{"compound": "GeMn3", "space_group": "Pm-3m", "method": "DFT (PBEsol)", "lattice constant a [Å]": 3.601, "theoretical density [g/cm3]": 8.442, "mean nearest-neighbour (NN) spacing [Å]": 2.546, "smallest interatomic separation [Å]": 2.546, "lab value": "a = 3.802 Å (powder, X-ray Rietveld refinement)"}
{"compound": "Al4GaP5", "space_group": "Cm", "system": "Si_Al defect (site 1 of 2), site fraction 1/12", "method": "SevenNet-0 (machine-learned potential)", "substitution energy E_sub [eV]": 1.09}
{"compound": "InLuO3", "space_group": "R-3", "method": "DFT (PBEsol)", "atomic volume [Å3/atom]": 13.2}
{"compound": "CoNi3Si8", "space_group": "C2/m", "method": "DFT (PBE)", "lattice constant a [Å]": 6.629, "cell length b [Å]": 3.827, "c [Å]": 12.69}
{"compound": "Sb2SnZn (110) surface", "space_group": "I-42d", "system": "8.9-Å-thick slab", "method": "optB88-vdW", "conduction band minimum below the vacuum level [eV]": 4.47}
{"compound": "Ge2Si3Sn", "space_group": "Imm2", "method": "DFT (PBEsol)", "G_VRH [GPa]": 48.40, "Hill Young's modulus E_H [GPa]": 119.0, "Poisson's ratio (Voigt–Reuss–Hill average)": 0.230, "Vickers hardness (empirical model) [GPa]": 7.308, "polycrystalline P-wave velocity [km/s]": 5.747}
{"compound": "OTe2Y2 (11-20) surface", "space_group": "P-6m2", "system": "6.0-Å-thick slab", "method": "HSE06@PBE", "E_vac − E_VBM [eV]": 4.73}
{"compound": "C2GeSi (110) surface", "space_group": "I-42d", "system": "7.9 Å film with H-terminated surfaces", "method": "HSE06@PBE", "theoretical minimum direct band gap [eV]": 3.246}
{"compound": "Pt2SSe3", "space_group": "P3m1", "method": "PBE+D3(BJ)", "lattice constant a [Å]": 3.724, "c [Å]": 19.08}
{"compound": "Co5Ge2Ru2Si2", "space_group": "P3m1", "method": "MS2", "magnetic moment per atom [Bohr magnetons per atom]": 0.41}
{"compound": "fcc Sn (110) surface", "system": "3.4-Å-thick slab", "method": "PET-OMat-S (machine-learned potential)", "γ_surf [J/m²]": 0.37, "lab value": "Sn (I41/amd): mean surface energy 0.69 J/m²"}
{"compound": "AlN6Sc3Y2", "space_group": "Pmmm", "method": "DFT-LDA", "remark": "doubtful: it includes the strain energy of another functional's geometry", "formation energy referenced to the Pmmm phases of YSc2N3 and YAl2N3 [meV/atom]": 39.40}
{"compound": "AlBN2 (11-20) surface", "space_group": "R3m", "system": "4.3-Å-thick slab", "method": "PBEsol+D3(BJ)", "conduction band minimum below the vacuum level [eV]": 3.78}
{"compound": "Al3AsSb2", "space_group": "Cm", "system": "V_Al (q = 0) defect (next to 1 As and 3 Sb), 30 atoms/cell", "method": "DFT (PBEsol)", "remark": "doubtful", "total spin moment m_s of the cell [Bohr magnetons]": 0.490, "maximum site-projected spin moment [Bohr magnetons]": 0.070}
{"compound": "Al2AsGaP2", "space_group": "P3m1", "system": "Cu_i (q = 0) defect, 24 atoms/cell", "method": "HSE06 hybrid DFT", "theoretical energy separation between the highest filled and lowest empty states [eV]": 0.000}
{"compound": "NiRuSi2", "space_group": "P4/mmm", "method": "AM05", "remark": "doubtful: it includes the strain energy of another functional's geometry", "ΔH_f [eV/atom]": -0.59}
{"compound": "MoSe3TeW", "space_group": "P3m1", "method": "rev-vdW-DF2", "lattice constant a [Å]": 3.358, "c [Å]": 13.33}
{"compound": "BrKO4 (001) surface", "space_group": "I41/a", "system": "6.5-Å-thick slab", "method": "SevenNet-l3i5 (machine-learned potential)", "γ_surf [J/m²]": 0.12}
{"compound": "AlAs2In4P3", "space_group": "Cm", "system": "V_P (q = 0) defect (next to 4 In), vs. pure elements, 30 atoms/cell", "method": "PET-OMat-S (machine-learned potential)", "formation energy [eV]": 2.06}
{"compound": "Sm-type Li", "method": "r2SCAN+D3(BJ)", "density of states within about 0.4 eV of the Fermi energy [states/eV per atom]": 0.429}
{"compound": "CuPt (11-20) surface", "space_group": "P-6m2", "system": "5.5-Å-thick slab", "method": "PET-MAD-S 1.6 (machine-learned potential)", "γ_surf [J/m²]": 2.09}
{"compound": "B2NP (11-20) surface", "space_group": "R3m", "system": "8.6-Å-thick slab", "method": "DFT (PBEsol)", "conduction band minimum below the vacuum level [eV]": 4.69}
{"compound": "PtS2", "space_group": "P-3m1", "system": "sheet, 1 layer", "method": "PBE+D3(BJ)", "theoretical minimum direct band gap [eV]": 1.931}
{"compound": "MnZnOTe", "space_group": "P3m1", "system": "(11-20) surface, 5.9 Å film", "method": "DFT (PBE)", "magnetic moment per atom [Bohr magnetons per atom]": 1.25}